Simulation summary

GLLB-SC run on BiSbSeTe₂, 2D form, +4.5% uniaxial strain in its plane, at right angles to a shortest lattice vector, other dimensions held finished: effective mass of electrons = 0.11 m0
DFT (LDA) run on rhombohedral LaAgO₂ (R3̄m) finished: effective mass of electrons = 0.38 m0
AM05 run on orthorhombic TiZr₂HfS₈ (Pmm2) finished: net magnetic moment μ = 0.01 Bohr magnetons per atom
rigid-ion Morse (force field) run on tetragonal TiZrMg₂O₆ (P4/mmm) (remark: without LO-TO splitting) finished: ω_max(Γ) = 1055 cm-1
DFT (PBE) run on cubic K (Im3̄m) finished: average DOS within approximately ±0.2 eV of the Fermi level = 0.746 states/eV per atom, avg. Fermi velocity v_F = 8.349 10⁵ m/s, free-carrier plasma energy averaged over all directions = 4.176 eV, (ρλ)_avg over directions = 22.28 10⁻¹⁶ Ω m²; vs observed: plasma energy = 3.9 eV
DFT (PBE) run on In2ScAlN4 (Pm) finished: computed energy gap = 1.16 eV
hybrid DFT (HSE06) run on Mg3CdF8 (C2/m) finished: computed energy gap = 7.55 eV
AM05 run on orthorhombic NbTiO₄ (Cmmm), at 4 GPa finished: average DOS within approximately ±0.2 eV of the Fermi level = 0.545 states/eV per atom
DFT (LDA) run on t-ZrO₂, at 6 GPa finished: lowest optical-branch frequency at the BZ center (negative for an imaginary mode) = 153.2 cm-1, average ε_∞ = 5.629, static refractive index n(0) averaged over directions = 2.373, birefringence n_∥ − n_⊥ relative to the optic axis = -0.086; vs observed: ZrO2 (phase not stated) at ambient pressure: size of the birefringence = 0.07; ZrO2 (tetragonal, P42/nmc): refractive index = 2.05 (film, visible region, approximate); ZrO2 (tetragonal, P42/nmc) at ambient pressure: electronic permittivity = 4.9 (average over directions)
DFT (PBE) run on tetragonal AuCsI₃, -2.4% biaxial strain in the (100) plane finished: cell length c = 12.21 Å, volumetric mass density = 5.417 g/cm^3, average nearest-neighbor distance ⟨d_NN⟩ = 2.966 Å, shortest I nearest-neighbour distance = 2.612 Å, distance from iodine to the furthest atom in its first coordination sphere = 2.703 Å, strain perpendicular to the (100) plane = 1.992 %; vs observed: unstrained AuCsI3 (tetragonal distorted perovskite, I4/mmm): a = 8.285, c = 12.085 Å (single crystal, 298 K, single-crystal X-ray diffraction)
PW91 run on α-MnTe (P63/mmc), -4.5% uniaxial strain along [0001] finished: largest atomic spin magnetic moment = 4.205 Bohr magnetons; vs observed: unstrained MnTe (NiAs type, P63/mmc): ordered moment = 5 μB (for Mn)
GFN1-xTB (tight binding) run on trigonal Sn₃Si₅ (P3m1) (remark: without LO-TO splitting) finished: ω_max(Γ) = 492 cm-1
DFT (LDA) run on orthorhombic Ge₂SeS (Pmc2₁) finished: computed lowest direct band-gap energy E_dir = 1.013 eV; vs observed: Ge2SeS (alloy, Pnma): smallest direct gap = 1.38 eV (polarised absorption and photoreflectance)
r²SCAN+rVV10 run on hexagonal BN (P6̄m2), -1% biaxial strain in the (0001) plane (remark: doubtful) finished: hole effective mass (harmonic mean over directions) = 0.918 m0
PBE+D3(BJ) run on trigonal HfNbS₄ (P3̄m1) finished: average DOS within approximately ±0.2 eV of the Fermi level = 0.390 states/eV per atom
rVV10 run on rhombohedral CdB₂ZrO₆ (R3̄), -1% biaxial strain in the (0001) plane finished: effective mass of electrons = 0.65 m0
DFT (LDA) run on rhombohedral GeTe, -0.8% biaxial strain in the (0001) plane finished: lowest optical-branch frequency at the BZ center (negative for an imaginary mode) = 93.70 cm-1
DFT (PBE) run on orthorhombic CuIrMn₂ (Pmmm) finished: average volume per atom = 13.1 Å3/atom
DFT (PBE) run on trigonal SiC (P3m1) finished: average volume per atom = 10.8 Å3/atom; vs observed: SiC (R3m): volume = 10.33 Å³/atom (diffraction)
LAK run on trigonal SiGe (P3m1) finished: average volume per atom = 22.1 Å3/atom
r²SCAN+rVV10 run on hexagonal Au₃CoTh₂ (P6̄m2) finished: computed energy gap = 0.00 eV
DFT (PBE) run on trigonal Mo₄CrZrN₆ (P3m1) finished: net magnetic moment μ = 0.11 Bohr magnetons per atom
DFT (PBEsol) run on RuO2 (P42/mnm), +1.2% biaxial strain in the (001) plane finished: average DOS within approximately ±0.2 eV of the Fermi level = 0.611 states/eV per atom, E_strained − E_unstrained = 3.678 meV/atom, mean in-plane stress σ_∥ (positive = tensile) = 4.812 GPa
HSE06@PBE run on MoSSe, 2D form, +3% biaxial strain in its plane (remark: doubtful) finished: E_vac − E_CBM = 3.86 eV